Within GGA-PBEsol, a neutral vacant O site (Va_O) (site 2 of 3) in Sr3CaFe4O12 (P4/mmm) (40-atom simulation cell) is found to have a density of states within about 0.4 eV of the Fermi level of 0.287 states/eV per atom, a spin polarisation near the Fermi level of -40.63 % and a largest spin moment on one atom of 2.789 μB.
The neutral Te self-interstitial (Te_i) in Cd2SeTe (P-4m2) (32-atom simulation cell) was studied in r²SCAN, where its largest shift of a host atom equals 1.425 Å.
Within PBEsol+DMFT, Rh substituting for Co in IrCoGa2 (P4/mmm) (1 in 8) is found to have a largest lasting moment of a d shell in the paramagnet of 0.270 μB and a largest instantaneous moment of a d shell of 1.379 μB.
a Co2Pd2Ni3(11-20) slab (R3m) (6.4 Å thick film) was studied in r²SCAN, where its surface energy equals 1.87 J/m².
Within r²SCAN+rVV10, Rh6Sn6SbS5 (P-1) (intermediate pair configuration) (remark: doubtful) is found to have an interaction energy of the pair (negative for attraction) of 0.178 eV.
Au2Ag3In2 (C2/m) was studied in r²SCAN, where its density of states within about 0.2 eV of the Fermi level equals 0.263 states/eV per atom.
Within GGA-PBEsol, a neutral vacant N site (Va_N) (next to 2 Hf and 4 Ti) in HfTi3N4 (I4/mmm) (32-atom simulation cell) is found to have a density of states within about 0.4 eV of the Fermi level of 0.421 states/eV per atom.
Within r²SCAN+D3(BJ), a Mo2Zn(10-10) slab (P-3m1) (7.7 Å thick film) is found to have a surface energy of 3.52 J/m².
Within HSEsol, a thortveitite-type scandium digermanate(110) slab (10.3 Å thick film) is found to have a calculated band gap of 5.87 eV.
Within HSE, a neutral Sn antisite on the Zr site (Sn_Zr) in a sheet of ZrSnS4 (36-atom simulation cell) is found to have an electron affinity of 5.33 eV.
Within r²SCAN, a Ba8ZnGa2(010) slab (C2/m) (8.6 Å thick film) is found to have a density of states within about 0.2 eV of the Fermi level of 1.307 states/eV per atom.
Within r²SCAN, a W-for-Ti substitution (W_Ti) in Hf2TiInN (P4/mmm) (substitution level 1/6) is found to have a calculated gap between filled and empty levels of 0.000 eV.
CaGe3S4 (Pm) was studied in r²SCAN+rVV10 (remark: doubtful: this method may have relaxed the cell to another structure than the given one), where its bulk modulus equals 45 GPa.
Within HSE, TiSe2 (Pca21) is found to have a volume of 20.1 Å³ per atom. In the lab, TiSe2 (P-3m1) shows a volume of 21.60 Å³/atom (diffraction).
Within HSE, La2Ni3Ge (P-6m2) is found to have a calculated band gap of 0.00 eV.
A (0001) film of Cr2Mn (about 12 Å thick ({111} on the underlying cubic axes)) was studied in LDA, where its density of states within about 0.2 eV of the Fermi level equals 1.368 states/eV per atom.
a KAgC2(110) slab (P4/mmm) (12.0 Å thick film) was studied in HSE, where its mean distance to the nearest neighbour equals 1.898 Å, its distance between the film's outermost nuclei equals 9.205 Å and its shortest distance between two atoms equals 1.236 Å.
Within GAM, an As-for-Ge substitution (As_Ge) in beta-molybdenum digermanide (I4/mmm) (substitution level 1/18) is found to have a density of states within about 0.4 eV of the Fermi level of 0.247 states/eV per atom.
A15 V3Ir (Pm-3n) was studied in WC, where its density of states within about 0.4 eV of the Fermi level equals 0.852 states/eV per atom.
Rb3Tl3Cl2Br4 (Cm) was studied in LDA (remark: doubtful: it includes the strain energy of another functional's geometry), where its energy of formation equals -1.46 eV per atom.
Within SevenNet-l3i5 (machine-learned potential), Hf3Mn2Pd (P4/mmm) is found to have a volume of 16.8 Å³ per atom.
MgIn2SnO6 (R3) was studied in r²SCAN, where its lattice constant a equals 5.388 Å and its lattice constant c equals 14.31 Å.
A Fe-for-Rh substitution (Fe_Rh) in NbRhCu4 (F-43m) (substitution level 1/4) was studied in MACE-MPA-0 (machine-learned potential), where its substitution energy equals 1.39 eV.
Within HISS, a neutral Ge vacancy in Hf2GeSb (R3m) (28-atom cell) is found to have a density of states within about 0.4 eV of the Fermi level of 0.385 states/eV per atom.